DFT results

r²SCAN gives Be$_{2}$ZnCl$_{6}$ in #21 an average volume per atom of 28.0 Å³ per atom.
PET-OMat-S (machine-learned potential) gives MgCdSe2 in Amm2 an average volume per atom of 28.4 Å³ per atom.
AM05 predicts that cubic RbPbI3 in Pm-3m has an average volume per atom of 50.5 Å³ per atom.
PBE+D3(BJ) predicts that SnSTe in #187 has an average volume per atom of 25.1 Å³ per atom.
SevenNet-0 (machine-learned potential) gives BaSrHf2O6 in P4/mmm an average volume per atom of 14.5 Å³ per atom.
CHGNet 0.3.0 (machine-learned potential) predicts that GeSi$_{2}$O$_{6}$ in #5 has an average volume per atom of 13.8 Å³ per atom.
r²SCAN gives WTiGe$_{2}$ in #25 (-2.25% axial strain in the [001] direction) an average volume per atom of 15.5 Å³ per atom.
r²SCAN gives PtCu$_{5}$ in #65 (-1% axial strain in the [001] direction) an average volume per atom of 12.2 Å³ per atom.
PET-OMAD-S (machine-learned potential) predicts that Sc2GaN3 in C2/m has an average volume per atom of 10.6 Å³ per atom.
LDA gives 4H-germanium in #194 (+2% (0001) biaxial strain) an average volume per atom of 22.5 Å³ per atom. As measured, unstrained Ge (Fd-3m) has a volume of 22.64 Å³/atom (298 K, diffraction).
PET-MAD-S 1.6+D3(BJ) (machine-learned potential) predicts that NaHV$_{2}$O$_{6}$ in #146 has an average volume per atom of 10.5 Å³ per atom.
LDA gives TiS$_{2}$ (titanium disulfide) in #164 an average volume per atom of 17.2 Å³ per atom. Experimentally, it has a volume of 19.14 Å³/atom (diffraction).